First-principles data

| formula | symmetry | lab value | method | result |
|---|---|---|---|---|
| orthorhombic Ga2Na2GeS6 | Fdd2, #43 | volume = 23.31 Å³/atom (293 K, diffraction) | RPBE | volume per atom 26.1 Å3/atom |
| K3NaSn3Se8 | P4/nbm | - | HSE06, corrected for spin-orbit coupling | E_f -0.87 eV/atom |